DFT results

* CrGe3 in Cmmm: r2SCAN volume 20.5 Å³/atom
* Ca2MgZnAs2Cl2 in P3m1: r2SCAN density 3.26 g/cm³, energy above competing phases 15 meV/atom, cohesive energy 3.58 eV/atom
* PdSb2O6 in P-31m: HSE06 calculated least direct gap 3.18 eV
* PaP in Fm-3m: r2SCAN bulk modulus 137 GPa
* MnPdGe in Pnma: r2SCAN shear modulus 33 GPa, Young's modulus 90 GPa
* Li8TiAl7Si8 in F-43m, double counting: fixed, bands: pbesol, kelvin: 600: PBEsol+DMFT at 600 K with a fixed double counting magnetic ions' share of the states at the poorer edge of the gap by DMFT, taken as 0 if there is no gap or a wide band sets it 0.00 %
* MnFeSc2O6 in P321: r2SCAN+U calculated least direct gap 1.35 eV
* KTcO(AsO4) in P-1: r2SCAN largest atomic moment 1.41 μB, magnetisation 0.00 T, lead of parallel spins over the best other order -232.1 meV per magnetic atom
* Ag3ZrNbS5 in P1: r2SCAN+rVV10 energy of formation -0.93 eV/atom
* PtIn2GeS5 in Cmcm: r2SCAN+rVV10 energy of formation -0.56 eV/atom
* Mg3NbO5 in I4mm: r2SCAN largest atomic moment 0.36 μB, magnetisation 0.00 T, lead of parallel spins over the best other order -14 meV per magnetic atom
* LaNi3Au2 in P6/mmm: PBEsol net moment 0.00 μB/atom
* NpPd2Sb in P63/mmc: r2SCAN+rVV10 density 11.43 g/cm³, energy above competing phases 51 meV/atom, cohesive energy 4.88 eV/atom, states at Fermi level 0.51 per eV per atom
* Cu4Si3 in R-3m: r2SCAN volume 14.4 Å³/atom
* Pt4Au5P in C2/m: r2SCAN density 18.09 g/cm³, energy above competing phases 16 meV/atom, cohesive energy 4.46 eV/atom, states at Fermi level 0.36 per eV per atom
* Bi3Sb5Te3Se9 in P21/m: r2SCAN+rVV10 energy of formation -0.27 eV/atom
* LiMn2O4 (lithium manganese(III,IV) oxide) in P-4m2: r2SCAN+U energy of formation -2.06 eV/atom; vs observed: LiMn2O4 (Fd-3m): formation enthalpy = -1381 kJ/mol (298 K)
* ordered InAs0.8P0.2 in P21: r2SCAN+rVV10 energy of formation -0.35 eV/atom
* BaSr2Mn4Cd2As4 in I4/mmm: r2SCAN largest atomic moment 3.89 μB, magnetisation 0.00 T, size of the spin polarisation at Fermi level 0.00 %, lead of parallel spins over the best other order -379 meV per magnetic atom
* RuIrO3 in P21/c: r2SCAN energy of formation -0.93 eV/atom
* V3(PO4)2 (vanadium(II) phosphate) in C2/m: r2SCAN+U largest atomic moment 2.21 μB, magnetisation 0.00 T, lead of parallel spins over the best other order -231.8 meV per magnetic atom
* RbBF4 (rubidium fluoroborate) in Pnma: a fit to the RPA's screening (on r2SCAN's bands) inverse range of the screening 1.45 Å⁻¹
* AgMnVSe4 in Imma: r2SCAN+rVV10 energy of formation -0.67 eV/atom
* BaCu3NbO5 in P-1: HSE06 volume 14.3 Å³/atom